Crystal, Symmetry, System, lab value, Theory, Remark, Calculated E_gap [eV]
tetragonal ordered Cd0.2Hg0.4Zn0.4Se, I-4m2, -, -, evGW@r2SCAN, -, 0.99
La3Ni2O6, I4/mmm, -, -, HSE, -, 0.00
In2B3As4Sb, Cm, -, -, HSE, -, 0.41
orthorhombic MoPt2, Immm, -1.6% (100) biaxial strain, -, HSE, -, 0.00
Y2AgSn, Fm-3m, -, -, r2SCAN-L, -, 0.00
monoclinic CrNb6, C2/m, +1% [100] uniaxial strain, -, r²SCAN, -, 0.00
monoclinic BaBrPtSr, P2_1/m, -, -, r2SCAN+SOC, -, 0.00
rhombohedral Br6K2LaRb, R3, +0.5% (0001) biaxial strain, -, N12-SX, -, 5.84
chalcopyrite AuInTe2, -, -, -, TASK, -, 0.00
orthorhombic B2Ga2Ta3, Immm, -, -, HSE, -, 0.00
Cu2Sb-type MnAlGe, P4/nmm, -2% uniaxial strain along [001], "unstrained MnAlGe (P4/nmm): band gap 0 eV (metallic, no gap)", r2SCAN+rVV10, -, 0.00
orthorhombic CuGeO3, -, -1.5% [010] uniaxial strain, "unstrained CuGeO3 (Pmma): optical gap 3.5 eV (roughly, at an unstated temperature, from the absorption edge)", HSE06+D3(BJ), not the ground state, 3.41